{"formula": "SnWO5", "sg": "Amm2, orthorhombic", "xc": "r2SCAN", "mean atomic volume [Å³ per atom]": 13.9}
{"formula": "FeTa2O6", "sg": "P42/mnm", "case": "no spin", "xc": "r2SCAN", "mean atomic volume [Å³ per atom]": 11.0, "experiment": "FeTa2O6 (P42/mnm): volume 11.52 Å³/atom (diffraction)"}
{"formula": "InGaSb2", "sg": "P3m1, trigonal", "xc": "r2SCAN", "mean atomic volume [Å³ per atom]": 31.8}
{"formula": "BiSbS3", "sg": "C2/m, monoclinic", "xc": "rVV10", "mean atomic volume [Å³ per atom]": 26.3}
{"formula": "TaNbSe5", "sg": "I4mm, tetragonal", "xc": "PBEsol", "mean atomic volume [Å³ per atom]": 38.9}
{"formula": "Zn4SnSiO8", "sg": "F-43m, cubic", "xc": "r2SCAN", "mean atomic volume [Å³ per atom]": 10.7}
{"formula": "TiWAl2Co2", "sg": "Imm2", "xc": "PET-OMat-S (machine-learned potential)", "mean atomic volume [Å³ per atom]": 13.3}
{"formula": "kesterite CZTSe", "sg": "I-4, tetragonal", "case": "-0.75% [001] uniaxial strain", "xc": "PBEsol", "mean atomic volume [Å³ per atom]": 23.4, "experiment": "unstrained Cu2ZnSnSe4 (I-42m): volume 22.93 Å³/atom (diffraction)"}
{"formula": "zirconium orthosilicate", "sg": "C2/m, monoclinic", "xc": "r2SCAN", "mean atomic volume [Å³ per atom]": 12.2, "experiment": "ZrSiO4 (I41/amd): volume 10.93 Å³/atom (diffraction)"}
{"formula": "Cs3Ni2F7", "sg": "I4/mmm, tetragonal", "xc": "PBE+U", "mean atomic volume [Å³ per atom]": 17.6}
{"formula": "In4PAs2Sb", "sg": "Cm, monoclinic", "xc": "PBEsol", "mean atomic volume [Å³ per atom]": 28.8}
{"formula": "MgCoO2", "sg": "P3m1", "xc": "PBEsol", "remark": "not the ground state", "mean atomic volume [Å³ per atom]": 11.5}
{"formula": "SiGe5N8", "sg": "Pm", "xc": "PBE", "mean atomic volume [Å³ per atom]": 12.5}
{"formula": "PtAgCu2", "sg": "R-3m, rhombohedral", "case": "+0.8% [0001] uniaxial strain", "xc": "EAM (force field)", "mean atomic volume [Å³ per atom]": 13.9}
{"formula": "ZnMnSb2", "sg": "P4/nmm", "xc": "PBEsol", "remark": "not the ground state", "mean atomic volume [Å³ per atom]": 20.5}
{"formula": "GePb5", "sg": "P3m1, trigonal", "xc": "PBEsol", "mean atomic volume [Å³ per atom]": 37.6}